Simulation summary

Al2SSeTe (Cm), on the lattice of Ga2SSeTe / DD-RSH-CAM / calculated lowest direct bandgap 2.611 eV
Li4SrAs2 (R-3m) / MACE-MPA-0 (machine-learned potential) (remark: without LO-TO splitting) / ω_max(Γ) 386 cm⁻¹
C2 Nb3 Si2 V1 (No. 156) / PBEsol / elastic constant C33 322.4 GPa / elastic constant C44 195.1 GPa / Voigt-Reuss-Hill Poisson ratio ν_VRH 0.280 / polycrystalline longitudinal sound velocity 7.517 km s⁻¹ / transverse elastic wave velocity in the polycrystal 4.157 km s⁻¹ / Debye temperature derived from elastic moduli 586.2 K
Cu2 Ga1 S4 Sc1 (No. 121) / r²SCAN / total (electronic + ionic) dielectric constant 10
Ge8SSe3Te4 (R-3m) / r²SCAN (remark: doubtful: the gap is so narrow that the bands may be inverted) / conduction-band effective mass 0.04 m₀
B1 Y1 (No. 63) / PBEsol / cell parameter a 3.521 Å / length of lattice vector b 12.73 Å / c-axis lattice parameter 3.172 Å / crystal density 4.658 g/cm^3 / average distance from each atom to its closest neighbor 2.140 Å
Ga1 In4 N5 (No. 82) / PBEsol / frequency of the lowest Γ-point optical mode (negative values denote imaginary frequencies) 121.0 cm⁻¹ / average lattice thermal conductivity at 300 K 54.99 W/(m·K) / lattice thermal conductivity κ_⊥ (normal to c) at 300 K 55.08 W/(m·K) / phonon thermal conductivity along the c-axis at 300 K 54.80 W/(m·K) / κ_l,avg (300 K, no isotope scattering) 55.67 W/(m·K); vs measured: In0.80Ga0.20N (alloy, P63mc): thermal conductivity 5.1 W/(m K) (film, 302 nm, 295 K, time-domain thermoreflectance)
Al1 As1, +0.75% biaxial strain in the (110) plane / rSCAN / strain energy 1.254 meV per atom / average in-plane stress (tensile positive) 1.206 GPa
Ag4 Cd2 S7 Se1 Si2 (No. 6) / HSE06 / V/N 23 Å³ per atom
Ga1 Ge1 Mo4 (No. 123) / r²SCAN / intrinsic resistivity at 300 K 54 μΩ-cm
Ti1 Zr5 (No. 12) / PET-OMat-S (machine-learned potential) / ΔE_f 0.1 eV atom⁻¹
CoPt3 (C2/m) / PBEsol+SOC / net spin moment 0.7 Bohr magnetons per atom; vs measured: Co0.25Pt0.75 (Pm-3m): saturation moment per atom 0.7 μB
Ba1 Ga3 Pd1 (No. 107) / r²SCAN / density of states within about 0.2 eV of the Fermi energy 0.438 states/eV per atom / Drude plasma energy ħω_p averaged over directions 5.266 eV / unscreened plasma energy in the basal plane 5.676 eV / Drude plasma energy ħω_p along the c axis 4.332 eV / bulk resistivity × MFP, directional mean 13.51 10⁻¹⁶ Ω m² / in-plane ρ_0 × λ (⊥ c) 11.35 10⁻¹⁶ Ω m²
In1 Rb2 S4 Sc1 (No. 164) / HSE06 / calculated lowest direct bandgap 3.212 eV
In5 P4 Sb1 (No. 44), -1.2% biaxial strain in the (100) plane / OFR2 / strain energy 3.174 meV per atom / average in-plane stress (tensile positive) -1.486 GPa
C2 Hf1 Lu2 (No. 71) / r2SCAN+SOC / density of states within about 0.4 eV of the Fermi energy 0.360 states/eV per atom